Calculated properties

PdSe2 (Pa-3) by SG4 => volume 19.2 Å3/atom; vs experiment: PdSe2 (Pbca): volume 21.20 Å³/atom (diffraction)
orthorhombic La₂Y₂O₄TeSe (#38), (001) in-plane biaxial strain of -2% by PBEsol => volume 18.9 Å3/atom
trigonal Ti₃CN₂ (#164) by PBEsol => incompressibility 289 GPa
antiperovskite Ba3SnO (Pm-3m) by MACE-MPA-0 (machine-learned potential) => heat of formation -1.45 eV atom⁻¹
Sb2Se3S (Cm) by MS1 (remark: doubtful: it includes the strain energy of another functional's geometry) => heat of formation -0.17 eV atom⁻¹
tetragonal Co₂PtNi (#139) by PET-OMat-S (machine-learned potential) => heat of formation -0.07 eV atom⁻¹
rhombohedral In₂Al₅As₄Sb₃ (#160) by HSE06 => heat of formation -0.38 eV atom⁻¹
Ca2AgAlTe4 (I-42m) by PBEsol+D3(BJ) => effective mass of electrons 0.20 m0